Calculated properties

When KSbS2 (C2/c) is calculated with DD-r2SCANH with spin-orbit coupling, the offset of the lowest direct gap above the band gap computed with DD-r²SCANH is 0.00 eV.
We ran DFT-r2SCAN on CsAg (Pm-3m) and found that its density ρ is 4.58 g/cm3, its energy above the lowest-energy combination of other phases is 106 meV atom⁻¹, its E_coh per atom is 1.67 eV atom⁻¹ and its DOS at EF is 0.03 per eV per atom.
When W2Co3Ni3 (P63/mmc) is calculated with DFT-r2SCAN, the max. atomic moment is 0.14 μ_B, the μ0M is 0.00 T, the absolute spin polarisation at the Fermi level is 9 % and the magnetic energy difference ΔE = E_other − EFM (lowest-energy other order) is 0.0 meV per magnetic atom.
We ran r2SCAN+rVV10 on UAsS (P4/nmm) and found that its average volume per atom is 21.1 Å³/atom. Experimentally, UAsS (P4/nmm) has a volume of 20.18 Å³/atom (diffraction).
When ilmenite-type MgSnO3 is calculated with DD-r2SCANH with spin-orbit coupling, the calculated bandgap is 5.94 eV. When MgSnO3 (phase not stated) is measured, the optical gap is 3.38 eV (film, direct allowed, spray-deposited from 1:1 Mg:Sn solution, annealed at 500 C, Tauc plot).
We ran r2SCAN linear response, Monte Carlo on CuMgO2 (Pmma) and found that its antiferromagnetic ordering temperature T_N from linear-response exchange parameters is 241 K.
When KMnN2 (Pnma) is calculated with DFT-r2SCAN, the max. atomic moment is 0.93 μ_B, the μ0M is 0.00 T, the absolute spin polarisation at the Fermi level is 0.0 % and the magnetic energy difference ΔE = E_other − EFM (lowest-energy other order) is -20 meV per magnetic atom.
When Rb2NiPdF6 (P4/mmm) is calculated with r2SCAN+U, the formation enthalpy is -2.39 eV atom⁻¹.
When Pb3Cl5F (Imm2) is calculated with DFT-HSE06, the magnetic moment is 0.00 μB per atom.
When Fe3VO6 (R-3) is calculated with PBE+U, the formation enthalpy is -1.86 eV atom⁻¹.
We ran r2SCAN+rVV10 on NaBO2 (R-3c) and found that its calculated bandgap is 4.92 eV.
When Ni(CN)2 (Cmcm) is calculated with r2SCAN+rVV10, the average volume per atom is 14.4 Å³/atom.
When Li6LuSb3 (R-3m) is calculated with r2SCAN+rVV10, the magnetic moment is 0.00 μB per atom.
When Al3CrO6 (R-3c) (substrate: sapphire(0001)) is calculated with r2SCAN+U, the film strain on (0001) sapphire in the best-matching simple epitaxial relationship is 1.3 %, the lattice-mismatch strain for the best symmetry-conserving match to an α-Al2O3(0001) substrate is 1.3 %, the ε_misfit (best simple symmetry-preserving match on α-Al₂O₃(0001)) is 1.3 % and the minimum coincidence cell area A_min on sapphire(0001) for strain up to 2% is 78 Å².
When AuCu3-type ScGa3 is calculated with DFT-PBEsol, the magnetic moment is 0.00 μB per atom.
When NaZnP (P4/nmm) is calculated with HSEsol, the formation enthalpy is -0.49 eV atom⁻¹.
We ran r2SCAN+rVV10 on CsKAgSb (P21/m) and found that its formation enthalpy is -0.50 eV atom⁻¹.
We ran DFT-r2SCAN on NaCa2Pd3As3 (P-6m2) and found that its average volume per atom is 20.9 Å³/atom.
We ran DFT-r2SCAN on BeO (P42/mnm) and found that its average volume per atom is 7.1 Å³/atom. Experiment gives it a volume of 6.97 Å³/atom (diffraction).
When SrZr2SnS6 (Pmc21) is calculated with DFT-r2SCAN, the density ρ is 4.15 g/cm3, the energy above the lowest-energy combination of other phases is 54 meV atom⁻¹ and the E_coh per atom is 5.05 eV atom⁻¹.
We ran DFT-r2SCAN on BaTaWO6 (P2/m) (no spin) and found that its average volume per atom is 13.2 Å³/atom.
When Mn3PtBe (R3m) is calculated with DFT-r2SCAN, the max. atomic moment is 3.76 μ_B, the μ0M is 0.63 T and the absolute spin polarisation at the Fermi level is 3 %.
When NaAuSe (I4/m) is calculated with DFT-r2SCAN, the average volume per atom is 29.6 Å³/atom.
We ran DFT-r2SCAN on Mg3H(BH4)5 (Cc) and found that its electronic part of the relative permittivity at the r²SCAN level is 2.26.